DFT results

* cubic SrF2 in Fm-3m, (111) surface, 10.0 Å film: DFT-PBEsol surface energy 0.38 J/m2 [expt.: surface energy 0.356 J/m² (single crystal, (111) face, cleavage)]
* Ga3P2As in I-4m2, (100) surface, 5.8 Å film: DFT (LDA) (remark: doubtful: it includes the strain energy of another functional's geometry) surface energy 0.97 J/m2
* Cr2BaAs2 (1 0 1) in I4/mmm, #139, 11.5 Å thick layer: SevenNet-l3i5 (machine-learned potential) (remark: not the ground state) surface energy 0.75 J/m2
* ordered GaP0.5As0.5 (0 0 1) in C2/m, #12, 13.4 Å thick layer: DFT (LDA) (remark: doubtful: it includes the strain energy of another functional's geometry) surface energy 1.08 J/m2
* BeLiAs (0 0 1) in P4/nmm, #129, 12.1 Å thick layer: PBEsol+D3(BJ) surface energy 0.75 J/m2
* fcc platinum (0 0 1), 3.9 Å thick layer: DFT-PBE (remark: doubtful: it includes the strain energy of another functional's geometry) surface energy 1.95 J/m2 [expt.: Pt (Fm-3m): mean surface energy 2.49 J/m² (by extrapolating the liquid's surface tension to 0 K)]
* GaInAsSb (11-20) in R3m, #160, 4.4 Å thick layer: DFT-PBE surface energy 0.36 J/m2
* FeNi3 (1 0 0) in Pmmn, #59, 8.0 Å thick layer: EAM (force field) surface energy 1.57 J/m2
* fcc elemental ruthenium (1 1 1), 19.6 Å thick layer: CHGNet 0.3.0 (machine-learned potential) surface energy 1.62 J/m2
* ScIn2N3 in Cmc21, (100) surface, 16.0 Å film: DFT (r2SCAN) surface energy 1.53 J/m2
* CsCl-type IrGa in Pm-3m, (110) surface, 8.7 Å film: DFT-PBE surface energy 1.17 J/m2
* hafnium(IV) sulfide (1 1 0) in I-42d, #122, 7.8 Å thick layer: DFT (r2SCAN) (remark: doubtful: it includes the strain energy of another functional's geometry) surface energy -0.04 J/m2
* orthorhombic manganese monophosphide (0 0 1), 5.8 Å thick layer: SevenNet-0 (machine-learned potential) surface energy 1.47 J/m2
* InGaNAs in R3m, (11-20) surface, 3.7 Å film: DFT-PBE surface energy -0.05 J/m2
* PbCl2-type calcium difluoride (0 1 0), 7.1 Å thick layer: DFT-PBEsol surface energy 0.57 J/m2 [expt.: CaF2 (fluorite, Fm-3m): surface energy 0.45 J/m² (controlled cleavage)]
* zinc blende boron monophosphide (1 1 0), 8.0 Å thick layer: PBE+D3(BJ) (remark: doubtful: it includes the strain energy of another functional's geometry) surface energy 2.46 J/m2